Within PBEsol, LiBr (space group P63/mmc) is found to have a volume of 19.7 Å3/atom. In the lab, LiBr (Fm-3m) shows a volume of 20.81 Å³/atom (diffraction). MoCo (space group R-3m) (+1.5% biaxial strain in the (0001) plane) was studied in PBE, where its volume equals 13.7 Å3/atom.